Calculated properties

| compound | space group | system | method | remark | highest optical phonon frequency at Γ [cm^-1] | expt. |
|---|---|---|---|---|---|---|
| Cd2AsI | P3m1 | +3% shear strain between [0001] and [1-100] | PBE+D3(BJ) | without LO-TO splitting | 207 | - |
| Ti2HfBa3O9 | Cmm2 | - | DFT-PBEsol | without LO-TO splitting | 756 | - |
| MgCl2 | P-4m2 | - | PBE+D3(BJ) | without LO-TO splitting | 365 | - |
| ZnKP | P63/mmc | +2% biaxial strain in the (0001) plane, other dimensions held | PET-OMat-S+D3(BJ) (machine-learned potential) | without LO-TO splitting | 293 | - |
| CdBaN2C2S2Cl2 | Pm | - | SevenNet-l3i5 (machine-learned potential) | without LO-TO splitting | 2165 | - |
| ReCrS6 | P4/m | - | MACE-MPA-0 (machine-learned potential) | without LO-TO splitting | 375 | - |
| sulvanite-type VCu3Se4 | - | - | WC | without LO-TO splitting | 343 | VCu3Se4 (P-43m): highest zone-centre phonon = 343.3 cm⁻¹ (nanostructure, Raman) |
| Cu2MoTi | P4mm | - | MACE-MPA-0 (machine-learned potential) | without LO-TO splitting | 255 | - |
| ordered GaP0.5Sb0.5 | P3m1 | - | DFT-PBE | without LO-TO splitting | 325 | - |
| Mg3STe2 | P3m1 | - | DFT-PBEsol | without LO-TO splitting | 354 | - |
| Zn3SeTe2 | Cmc21 | - | PBE+D3 | without LO-TO splitting | 225 | - |
| In3BP2As2 | R3m | - | DFT-r2SCAN | without LO-TO splitting | 700 | - |